First-principles data

At the r²SCAN50 level, Y₂Ga₄AlBN₈ (space group Amm2, orthorhombic) shows a calculated minimum direct band gap of 5.615 eV and a median of the optical transition energies of 10.83 eV.
At the r²SCAN level, Pb₂UP₂O₁₀ (space group C2/m, monoclinic) shows a calculated minimum direct band gap of 2.654 eV.
At the HSE06 level, orthorhombic bismuth selenide (+1.5% uniaxial strain along [010], other dimensions held) shows a calculated minimum direct band gap of 1.483 eV. Experiment gives unstrained Bi2Se3 (trigonal layered, R-3m) a band gap of 0.2 eV (optical measurement).
According to MS-PBEl, C₄H₇I₂NS₂ (space group Cc, monoclinic) (at 10 GPa) has a calculated minimum direct band gap of 2.479 eV.